Fe(SCN)2 (C2/m): theory against experiment

### Volume
| source | value | notes |
|---|---|---|
| rev-vdW-DF2 | 16.11 Å³/atom | calculated |
| r2SCAN+rVV10 | 16.41 Å³/atom | calculated |
| DFT (r2SCAN) | 17.33 Å³/atom | calculated |
| measured | 16.92 Å³/atom | 10 K, diffraction |

### Band gap
| source | value | notes |
|---|---|---|
| DFT (r2SCAN) | 0.81 eV | calculated |
| rev-vdW-DF2 | 0.00 eV | calculated |
| DFT-LDA | 0.49 eV | calculated |
| DFT (PBEsol) | 0.00 eV | calculated |
| r2SCAN+rVV10 | 0.78 eV | calculated |
| hybrid DFT (HSE06) | 2.92 eV | calculated |
| measured | 3.2 eV | powder, diffuse reflectance |